Simulation summary

Compound & Symmetry & System & experiment & Functional & Result \\
\hline
Ni$_5$Al$_3$ & Cmmm, orthorhombic & - & - & PBE & ΔE$_f$ -0.6 eV atom⁻¹ \\
SiGe$_5$N$_8$ & Pm, monoclinic & - & - & PBEsol & m$_e$* 0.29 mₑ \\
Zr$_2$MoN$_3$ & P$\bar{3}$m1, trigonal & (0001)-plane biaxial strain: -1% & - & PET-OMAD-S (machine-learned potential) & V/N 11 Å^3/atom \\
w-boron nitride & - & - & BN (F-43m): volume 5.91 Å³/atom (diffraction) & PBEsol+D3(BJ) & V/N 6 Å^3/atom \\